DFT results

Ni2GeSi in P21 by BLYP → density of states within about 0.2 eV of the Fermi level 0.381 states/eV per atom
tetragonal AlN2Y in P4/mmm by PBE → lowest optical phonon at the zone centre (negative if imaginary) -303.8 cm⁻¹
tetragonal ordered Hf0.5Zr0.25Ti0.25O2 in I-42m, uniaxial strain ∥ [100]: +0.8% by GLLB-SC → calculated smallest direct gap 5.809 eV
orthorhombic AlIn3NSb3 in Pmm2, (001) plane strained biaxially by +0.5% by PBE → density of states within about 0.2 eV of the Fermi level 0.195 states/eV per atom, energy relative to the unstrained cell 0.238 meV/atom, mean in-plane stress, positive in tension 0.312 GPa
tetragonal HfN5Nb2V2 in I4mm by PBEsol → density 8.871 g/cm³, mean distance to the nearest neighbour 2.100 Å, lattice constant a 3.033 Å, lattice constant c 21.83 Å, mean distance from the V site to its 6 nearest neighbours 2.163 Å
corundum-type V2O3 in R-3c by r²SCAN+rVV10 → largest spin moment on one atom 1.881 μB [expt.: ordered moment = 1.2 μB (for V)]
monoclinic ordered In0.5Al0.5Sb0.25As0.75 in Pm by PET-OMat-S (machine-learned potential) → shear modulus (Hill average) 28.93 GPa, Young's modulus (Hill average) 73.33 GPa, Poisson's ratio (Hill average) 0.267, Vickers hardness (empirical estimate) 4.369 GPa, longitudinal speed of sound in a polycrystal 4.418 km/s, transverse speed of sound in a polycrystal 2.490 km/s
PtSe4Sn, nanosheet, ε_biax = +1.2% in plane by PET-OMat-S (machine-learned potential) → energy relative to the unstrained cell 2.974 meV/atom, mean in-plane stress, positive in tension 0.929 N/m
tetragonal Al2NiRu in P4/mmm by PET-OMat-S (machine-learned potential) → shear modulus (Hill average) 97.16 GPa, Young's modulus (Hill average) 244.9 GPa, elastic constant C11 267.0 GPa, elastic constant C12 124.2 GPa, elastic constant C13 113.9 GPa, elastic constant C33 297.0 GPa
orthorhombic Ge2O8SiZr in Cmmm, (001) plane strained biaxially by +0.8% by GLLB-SC → calculated smallest direct gap 4.330 eV
trigonal Ag2Au7Sn3 in P3m1 by PBE → density of states within about 0.4 eV of the Fermi level 0.245 states/eV per atom
monoclinic O8SiTi3 in C2/m, (001) plane strained biaxially by -1% by HSEsol → calculated smallest direct gap 3.029 eV
tetragonal Se2SnZn in I4/mcm by PBE → volume 23 Å³ per atom
tetragonal CoNd2O4 in I4/mmm by PBE → lattice constant a 3.772 Å, lattice constant c 12.52 Å, density 7.671 g/cm³, mean distance to the nearest neighbour 2.100 Å
hexagonal CrFeO5Zn2 in P6_3/mmc by PBE+U → lattice constant a 3.265 Å, lattice constant c 22.65 Å
TaW2MoSe8 in Pmm2, +2% biaxial strain in the (010) plane by PBE+D3(BJ) (remark: doubtful) → density of states within about 0.4 eV of the Fermi level 0.251 states/eV per atom
rhombohedral Bi2FeO6Sc in R3 by revPBE → calculated band gap 1.0 eV
WSnS3Se in P3m1 by PBE+D3(BJ) (remark: doubtful: the cell is unstable against strain in DFT) → elastic constant C11 180.7 GPa, elastic constant C12 51.83 GPa, elastic constant C13 9.48 GPa, elastic constant C33 52.25 GPa, elastic constant C44 -11.06 GPa
ordered Hf0.5Zr0.5S2, nanosheet, uniaxially strained by +3.6% along a shortest lattice vector by LDA → electron affinity 5.5 eV
rhombohedral ordered In0.5Ga0.5P0.5As0.5 in R3m by SevenNet-0 (machine-learned potential) (remark: without LO-TO splitting) → top optical phonon 305 cm⁻¹
orthorhombic MnTaZn in Ama2 by PBE → volume 14 Å³ per atom
NaLi7O4 in Cm by PBEsol → lattice constant a 11.35 Å, lattice constant b 3.298 Å, lattice constant c 5.797 Å, density 2.110 g/cm³, mean distance to the nearest neighbour 1.946 Å, β of the conventional cell 100.3 °
trigonal Cu3Ti2V in P3m1, at a pressure of 4 GPa by r2SCAN → volume 13 Å³ per atom
CdMgSSe in P3m1 by PBE+D3(BJ) → calculated smallest direct gap 1.458 eV
cubic Li2NaPb in Fm-3m by LDA → lowest optical phonon at the zone centre (negative if imaginary) 140.8 cm⁻¹
PdAuSn8 in C222 by PET-MAD-S 1.6 (machine-learned potential) → volume 25 Å³ per atom
Ag2TaNbO6 in R3, +4.5% biaxial strain in the (0001) plane, other dimensions held by PBE → calculated band gap 1.9 eV
rhombohedral B2NP in R3m, (11-20) plane strained biaxially by +0.8% by PBEsol → lattice constant a 2.908 Å, lattice constant c 14.53 Å, density 3.135 g/cm³, mean distance to the nearest neighbour 1.688 Å, shortest distance from P to its first shell of neighbours 1.851 Å, longest distance from P to its first shell of neighbours 1.976 Å
BaTl2 in P63/mmc, +0.5% biaxial strain in the (0001) plane by LDA (remark: doubtful) → density of states within about 0.2 eV of the Fermi level 0.160 states/eV per atom
hexagonal Al3C5Hf3 in P6_3/mmc, (0001) plane strained biaxially by +1% by revPBE → calculated band gap 0.0 eV
tetragonal SeTe in P4/mmm, uniaxial strain ∥ [110]: -2.25% by PBEsol → lowest optical phonon at the zone centre (negative if imaginary) 87.08 cm⁻¹
chalcopyrite MgSiN2 in I-42d by PBE → calculated band gap 3.5 eV [expt.: MgSiN2 (wurtzite-type superstructure, orthorhombic, Pna21): band gap = 5.6 eV (powder, X-ray absorption and emission spectroscopy)]